PBEsol+SOC run on MgLiBi (F4̄3m) finished: K0 = 34 GPa
PET-OMat-S (machine-learned potential) run on In₄ScSbAs₅N (P3m1) finished: K0 = 46 GPa
MACE-MPA-0 (machine-learned potential) run on Pd₃PtNi₈ (C2/m) finished: K0 = 195 GPa
GGA-PBE run on WC-type NbN (P-6m2) finished: K0 = 311 GPa; vs experimental value: NbN (hexagonal epsilon-NbN, P63/mmc): bulk modulus = 360 GPa (powder, synchrotron XRD in diamond-anvil cell)
EAM (force field) run on Fe₉PtPd₂ (Cmmm) finished: K0 = 145 GPa
GFN1-xTB (tight binding) run on SiSn (P6₃mc) finished: K0 = 64 GPa
SevenNet-0 (machine-learned potential) run on Al₇PAs₆ (R3m) finished: K0 = 72 GPa
r²SCAN run on Zn₆SnO₈ (Fm3̄m) finished: K0 = 159 GPa
GGA-PBE run on Fe (Fm3̄m) (remark: doubtful) finished: K0 = 291 GPa; vs experimental value: Fe (Im-3m): bulk modulus = 168.1 GPa (300 K, Vinet fit to the X-ray compression data of Dewaele et al.)
PET-OMAD-S (machine-learned potential) run on cubic WO₃ finished: K0 = 234 GPa; vs experimental value: WO3 (P21/c): bulk modulus = 27 GPa
PET-MAD-S 1.6 (machine-learned potential) run on K₂AgBr₃ (P3̄m1) finished: K0 = 22 GPa
PBE+D3(BJ) run on ZnSiN₂ (R3̄m) finished: K0 = 257 GPa